r2SCAN+rVV10 run on AlSi2P in R3m, temperature: 300, grain: 20 finished: phonon thermal conductivity along the c axis at 300 K from r2SCAN Boltzmann transport calculations = 88.66 W/mK
r2SCAN meta-GGA run on K10Zn4Ge4Se3S14 in I-4m2, temperature: 300 finished: phonon thermal conductivity along the c axis at 300 K from r2SCAN Boltzmann transport calculations = 0.39 W/mK
r2SCAN meta-GGA run on Mg3N2 (magnesium nitride) in R-3c, temperature: 300 finished: phonon thermal conductivity along the c axis at 300 K from r2SCAN Boltzmann transport calculations = 17.35 W/mK
r2SCAN meta-GGA run on zircon-type yttrium arsenate in I41/amd, temperature: 300 finished: phonon thermal conductivity along the c axis at 300 K from r2SCAN Boltzmann transport calculations = 18.04 W/mK
r2SCAN+rVV10 run on InGaTeSe in R3m, temperature: 300 finished: phonon thermal conductivity along the c axis at 300 K from r2SCAN Boltzmann transport calculations = 1.46 W/mK
r2SCAN+rVV10 run on AgCuMgGeTe4 in I-4, temperature: 300 finished: phonon thermal conductivity along the c axis at 300 K from r2SCAN Boltzmann transport calculations = 2.29 W/mK
r2SCAN meta-GGA run on ZnSiF6 (zinc fluorosilicate) in R-3, temperature: 300 finished: phonon thermal conductivity along the c axis at 300 K from r2SCAN Boltzmann transport calculations = 6.12 W/mK
r2SCAN meta-GGA run on skutterudite Co2Sn3Se3, temperature: 300 finished: phonon thermal conductivity along the c axis at 300 K from r2SCAN Boltzmann transport calculations = 6.09 W/mK
r2SCAN meta-GGA run on Hf4Zr6Rh9AuSn2Bi8 in P-4, temperature: 300 finished: phonon thermal conductivity along the c axis at 300 K from r2SCAN Boltzmann transport calculations = 6.48 W/mK
r2SCAN meta-GGA run on AlNbO4 (aluminum niobate) in I41md, temperature: 300 finished: phonon thermal conductivity along the c axis at 300 K from r2SCAN Boltzmann transport calculations = 5.28 W/mK; vs measured: AlNbO4 (C2/m): thermal conductivity 2 W/(m K) (polycrystal, 90.6% dense, 298 K, laser flash with DSC heat capacity)
r2SCAN meta-GGA run on kyanite (Al2SiO5), temperature: 300 finished: phonon thermal conductivity along the c axis at 300 K from r2SCAN Boltzmann transport calculations = 24.38 W/mK; vs measured: thermal conductivity 14.2 W/(m K) (kyanite, polycrystal, 298 K)
r2SCAN meta-GGA run on Be2BAsSeS in P3m1, temperature: 300 finished: phonon thermal conductivity along the c axis at 300 K from r2SCAN Boltzmann transport calculations = 59.07 W/mK